Computed values

compound  space group  case  functional  remark  result  experiment
CoCuSi4  R-3m  substitutional Ge impurity at the Si site (GeSi) (10-fold site), under +4.5% of biaxial strain in the (0001) plane ({111} on the underlying cubic axes), 1 in 16  DFT-PBEsol  -  substitution energy E_sub 0.36 eV  -
CdO8W2Zn  P2  neutral missing O atom (VO) (site 2 of 4), 24-atom cell, from the pure elements  DFT-PBE  -  defect formation enthalpy ΔHf 4.04 eV  -
KO2Sc  R-3m  (11-20)-oriented surface, 6.4 Å film  hybrid DFT (HSE06)  -  theoretical minimum direct band gap 3.891 eV  -
Mo4V  Fmmm  (010)-oriented surface, 4.4 Å film  DFT-PBE  -  theoretical Eg 0.00 eV  -
MoTa  -  (010) slab, about 14 Å thick ({110} on the underlying cubic axes), with Ti for the outermost Ta  BLYP  -  theoretical Eg 0.00 eV  -
GeO3Si  R-3  2D slab, 2 layers  GLLB-SC  -  electron band mass 1.04 mₑ  -
AlCuRu  F-43m  substitutional Cd impurity at the Al site (CdAl), 1 in 8  DFT-PBEsol  -  substitution energy E_sub 1.41 eV  -
N3NbTi2  I4/mmm  (001)-oriented surface, 12.8 Å film  DFT-PBE  -  density of electronic states g(E) within roughly 0.2 eV on either side of the Fermi level 0.497 states/eV per atom  -
PbSe3V  P6_3/mmc  -  PW91  doubtful: it includes the strain energy of another functional's geometry  ΔHf -0.43 eV atom⁻¹  -
Cl3HRb4  P4/mmm  (110)-oriented surface, 9.7 Å film  PBE0@PBE  -  IP 4.96 eV  -
InSe  Pnnm  Cl substituting for Se, 1 in 16  DFT-PBEsol  -  lattice parameter a 4.228 Å; cell parameter along the b axis 11.35 Å; unit-cell edge length c 4.130 Å; mean distance between the dopant and its 3 nearest neighbours 2.852 Å; relative change in volume per atom -2.821 %  -
Al3As7Ga4  Cm  neutral missing Al atom (VAl) (site 1 of 3), 42-atom cell  DFT (LDA)  doubtful  total spin magnetic moment of the cell 0.154 μ_B; highest spin magnetic moment among all atomic sites 0.057 μ_B  -
Cl2Hf4P2SSe3  -  2D slab  DFT-PBE  doubtful  IP 5.26 eV  -
B20 MnSi  P213  (001) surface, 4.5 Å film  DFT-PBEsol  -  mean nearest-neighbour (NN) spacing 2.335 Å; film thickness measured between the outermost atomic centers 2.990 Å; shortest nearest-neighbor distance 2.304 Å  -
F6KNaTi  F-43m  substitutional Ba impurity at the K site (BaK), 1 in 4  DFT (LDA)  -  total spin magnetic moment of the cell 1 μ_B; highest spin magnetic moment among all atomic sites 0.210 μ_B  -
calcium dicarbide-I  -  (110)-oriented surface, 16.2 Å film  HSE06@PBE  -  IP 5.81 eV  -
CdGeO6SiZn  R3  -  SevenNet-0+D3(BJ) (machine-learned potential)  -  incompressibility 161 GPa  -
manganous sulfide  R-3m  substitutional Ga impurity at the Mn site (GaMn), 1 in 14  DFT-PBE  -  substitution energy E_sub 0.51 eV  -
InO6Sr2Ta  P4/mmm  -  HSE06@PBE  -  theoretical Eg 2.55 eV  InO6Sr2Ta (P21/c): band gap 3.84 eV (powder, diffuse reflectance)
CuPt-ordered Ga2PAs  R3m  Te substituting for As, 1 in 7  PET-OMAD-S (machine-learned potential)  -  substitution energy E_sub 0.30 eV  -
AlCuTi2  P4/mmm  neutral antisite Cu on the Ti sublattice (CuTi) (next to 8 Al and 4 Ti), 32-atom cell  DFT-PBEsol  -  density of electronic states g(E) within roughly 0.4 eV on either side of the Fermi level 0.991 states/eV per atom  -
AsCuN2  I-42d  (110)-oriented surface, 4.8 Å film  MACE-MPA-0 (machine-learned potential)  -  surface energy 0.47 J/m2  -
SnGe2SeTe2  P3m1  (11-20) surface, 8.5 Å film  DFT-PBE  -  surface energy 0.21 J/m2  -
BN  P-6m2  sheet, 2 layers  PBE0@PBE  -  theoretical Eg 6.41 eV  BN (P-6m2): optical gap 5.83 eV (film, 1 layer, UV-vis absorption)
CHfN2Ti2  Imm2  -  SevenNet-0 (machine-learned potential)  -  volume 10.6 Å3/atom  -
Al2PAs  P-4m2  -  DFT-PBE  -  ΔHf -0.55 eV atom⁻¹  -
Co3Ge2  P-6m2  (11-20)-oriented surface, 3.9 Å film  DFT-PBE  -  workfunction 4.62 eV  -
Br3Cl3Rb2Sn  Fmm2  -  DFT-PBE  -  electron band mass 0.47 mₑ  -
SSe3Ta2  P3m1  neutral missing Ta atom (VTa) (next to 6 Se), 24-atom cell  DFT (LDA)  -  density of electronic states g(E) within roughly 0.4 eV on either side of the Fermi level 0.522 states/eV per atom  -
GeSi3O8  Cmmm  Sb substituting for Si (site 1 of 2), 1 in 6  DFT-PBEsol  doubtful  total spin magnetic moment of the cell 0.250 μ_B; highest spin magnetic moment among all atomic sites 0.042 μ_B  -
lanthanum lutetium oxide  Pnma  (001)-oriented surface, 8.7 Å film  PBE+D3(BJ)  -  IP 4.98 eV  -
AsIn3PSb  Imm2  (010)-oriented surface, 6.6 Å film  TPSS  doubtful: it includes the strain energy of another functional's geometry  surface energy 0.44 J/m2  -